{"formula": "Ti₇GeO₁₆ (110)", "sg": "Pmmm", "xc": "r²SCAN", "surface energy [J m⁻²]": 0.95}
{"formula": "Zn₃BeSe₄ (zinc beryllium selenide)", "sg": "R3m", "xc": "r²SCAN", "bulk modulus [GPa]": 68}
{"formula": "Rb3ScTe3", "sg": "C2/m", "xc": "r²SCAN", "formation energy [eV atom⁻¹]": -1.37}
{"formula": "Sr₄Fe₄O₁₁ (strontium iron oxide)", "sg": "Cmmm", "case": "double counting: following, bands: pbesol, kelvin: 600, wavelength: 633", "xc": "PBEsol+DMFT at 600 K with no U on the anions", "energy gap of the paramagnetic state in the DFT+DMFT calculation of optical properties [eV]": 0.3, "R(633 nm) from DMFT [%]": 20, "DMFT absorption coefficient at 633 nm [per μm]": 14.8, "photon energy at which an insulator's DMFT absorption coefficient reaches 5 μm⁻¹ [eV]": 0.7, "solar absorptance α_s of a 200 nm thick film (DMFT) [%]": 89}
{"formula": "CsBa2Ir", "sg": "Cmcm", "case": "(041) surface", "xc": "r2SCAN+rVV10", "surface energy [J m⁻²]": 0.24}
{"formula": "Li-Cu-Sn compound Li₂CuSn", "sg": "F4̄3m", "case": "spin-orbit: if heavy", "xc": "the bands' velocities (r2SCAN, with PBEsol's spin-orbit correction)", "ω_p (r2SCAN + SOC correction, if any) [eV]": 6.72}
{"formula": "ordered W₀.₅Mo₀.₅O₃", "sg": "P6/mmm", "case": "temperature: 600", "xc": "PET-MAD, anharmonic (SCPH), on a structure that the potential relaxed and DFT didn't", "MLIP-based SCPH lowest static phonon frequency of the superlattice at 600 K [1/cm]": -98, "static-limit frequency of the lowest-lying mode that doubles the unit cell, from SCPH at 600 K with a machine-learned force field [1/cm]": -98, "static frequency of the lowest-lying zone-centre optic mode at 600 K by SCPH with a machine-learning interatomic potential [1/cm]": -97, "static frequency of the lowest-lying zone-centre optic mode, provided it is polar, at 600 K by SCPH with a machine-learning interatomic potential [1/cm]": -97, "degree of anharmonicity at 600 K with zero-point vibrations included (SCPH, ML potential)": 0.94, "equilibrium volume at 600 K (SCPH, MLIP) [Å3/atom]": 15.01}
{"formula": "Ga₂ZnON₂", "sg": "P3m1", "case": "temperature: 300, grain: 20", "xc": "Boltzmann equation in PET-MAD, on a structure that the potential relaxed and DFT didn't", "off-diagonal fraction κ_OD/κ_L at 300 K (phonon Boltzmann transport, MLFF) [%]": 0.56, "four-phonon scattering fraction for heat-carrying phonons at 300 K (BTE, MLIP) [%]": 5.6, "MLIP-BTE mean free path Λ_50 at 50% thermal conductivity accumulation at 300 K [nm]": 215.6, "lattice contribution to the a-axis thermal conductivity at 300 K (MLFF + BTE) [W m⁻¹ K⁻¹]": 70.10, "BTE-calculated LTC along the b axis at 300 K using a machine-learning force field (MLFF) [W m⁻¹ K⁻¹]": 70.10, "c-axis κ_lat at 300 K from Boltzmann transport with a machine-learned force field [W m⁻¹ K⁻¹]": 56.60}
{"formula": "TaRe2B", "sg": "Pnma", "xc": "r²SCAN", "formation energy [eV atom⁻¹]": -0.47}
{"formula": "Cu3TaTe4", "sg": "P-43m", "case": "temperature: 300", "xc": "Boltzmann equation in PET-MAD, on a structure that the potential relaxed and DFT didn't", "off-diagonal fraction κ_OD/κ_L at 300 K (phonon Boltzmann transport, MLFF) [%]": 1.03, "four-phonon scattering fraction for heat-carrying phonons at 300 K (BTE, MLIP) [%]": 16.6, "MLIP-BTE mean free path Λ_50 at 50% thermal conductivity accumulation at 300 K [nm]": 122.7, "lattice contribution to the a-axis thermal conductivity at 300 K (MLFF + BTE) [W m⁻¹ K⁻¹]": 5.78, "BTE-calculated LTC along the b axis at 300 K using a machine-learning force field (MLFF) [W m⁻¹ K⁻¹]": 5.78, "c-axis κ_lat at 300 K from Boltzmann transport with a machine-learned force field [W m⁻¹ K⁻¹]": 5.78}
{"formula": "bilayer strontium ruthenate", "sg": "Ccce", "xc": "r²SCAN", "cell volume per atom [Å3/atom]": 13.1, "experiment": "Sr3Ru2O7 (I4/mmm): volume 12.96 Å³/atom (diffraction)"}
{"formula": "LiAl5S8", "sg": "P4332", "xc": "r²SCAN", "modulus of rigidity (G) [GPa]": 50, "E [GPa]": 127}